Simulation summary

At the HSE06@PBE level, beta-quartz silica shows a calculated min. direct gap of 7.727 eV. In experiments on SiO2 (P42/mnm), the optical gap is 8.75 eV (single crystal, 290 K, optical absorption threshold).

According to hybrid DFT (HSE06), the yttrium palladium silicide Y₂Pd₅Si₂ (P4/mmm) has an E_form of -1.1 eV atom⁻¹.

At the PET-OMat-S (machine-learned potential) level, the Fe-Al compound Fe₈Al (I4/mmm) shows an E_form of -0.1 eV atom⁻¹.

According to SevenNet-l3i5 (machine-learned potential), Ge₄PbSe₅ (Immm) (remark: without LO-TO splitting) has a highest optical phonon frequency at Γ of 178 cm^-1.

At the GW (G0W0 from PBE) level, the yttrium scandium aluminum nitride YSc₂AlN₄ (Pmmm) shows a calculated min. direct gap of 1.193 eV.

At the DFT-LDA level, BaZnO2 (P4/nmm) shows an E_form of -2.5 eV atom⁻¹.

According to DFT (PBEsol), GeInLaN₂O₂ (P3m1) has an average volume per atom of 16 Å^3/atom.

At the DFT (PBEsol) level, HfTi3N2 (Imma) shows an E_form of -1.4 eV atom⁻¹.

At the DFT (PBEsol) level, Ag₂CuSe₄Si (I-42m) shows an elastic stiffness constant C33 of 104.9 GPa, an elastic stiffness constant C44 of 14.86 GPa, a Poisson's ratio (Voigt–Reuss–Hill average) of 0.417, a longitudinal wave speed c_L in a polycrystal of 3.849 km/s, a transverse wave speed c_T in a polycrystalline solid of 1.451 km/s and a θ_D^el of 172.6 K.

According to DFT (PBEsol), the Fe-Pt-Ni compound Fe₅Pt₄Ni (Pmmm) (+3.6% isotropic strain within the (001) plane) has a length of lattice vector a of 2.759 Å, a b of 3.808 Å, a cell length c of 12.98 Å, a ρ_calc of 13.61 g/cm3, an average nearest-neighbor distance of 2.554 Å and a d_min(Ni–first shell) of 2.495 Å.

At the DFT (r2SCAN) level, AsIn₃Sb₂ (I4/mmm) shows an average DOS within approximately ±0.2 eV of the Fermi level of 0.545 states/eV per atom.

According to MACE-MPA-0 (machine-learned potential), Mg2Nb2O7 (C2/m) has a min. optical phonon freq. at Γ (imag. as negative) of 44.41 cm^-1.

At the AM05 level, TaNb2Ni2Al7 (Cm) shows an average DOS within approximately ±0.4 eV of the Fermi level of 0.615 states/eV per atom.

According to PET-OMat-S (machine-learned potential), SrPbGeSe4 (Ama2) (+1.2% shear strain between [100] and [010]) has an E(ε) − E(0) of -0.341 meV/atom and a σ_shear of -0.046 GPa.

At the r2SCAN+SOC level, the Zr-W compound Zr₃W₂ (I4/mmm) (uniaxial strain ∥ [001]: +0.8%) shows a calculated electronic band gap of 0.0 eV.

According to MACE-MPA-0 (machine-learned potential), Mg2As2O7 (P-1) has an average volume per atom of 12 Å^3/atom. Measurements on Mg2As2O7 (C2/m) find a volume of 11.77 Å³/atom (diffraction).

At the MS0 level, CCrN₄Ti₄ (I4mm) (remark: doubtful: it includes the strain energy of another functional's geometry) shows an E_form of -1.4 eV atom⁻¹.

At the DFT (r2SCAN) level, Ru2AgCu4 (R3m) (+2.25% biaxial strain in the (0001) plane, other dimensions held) shows a calculated electronic band gap of 0.0 eV.

According to TM, L12 Fe₃Ge has a magnetic moment of 1.6 μB/atom. When it is measured, the saturation moment per atom is 1.65 μB (cubic).

According to PET-OMat-S (machine-learned potential), the scandium indium telluride Sc₂InTe (P6₃/mmc) has a min. optical phonon freq. at Γ (imag. as negative) of 56.64 cm^-1.

At the DFT (PBEsol) level, the strontium selenide Sr₄Se₃ (R-3m) shows a length of lattice vector a of 4.349 Å, a cell length c of 42.90 Å, a ρ_calc of 4.164 g/cm3 and an average nearest-neighbor distance of 3.076 Å.

According to DFT (PBEsol), Li4FeAs2 (Immm) (remark: doubtful) has a maximum local spin moment of 2.740 Bohr magnetons.

According to DFT (r2SCAN), CuNaPS₄ (I-4) has a maximum local spin moment of 0.360 Bohr magnetons.

At the DFT (PBEsol) level, half-Heusler PbPdZr shows an E_form of -0.6 eV atom⁻¹.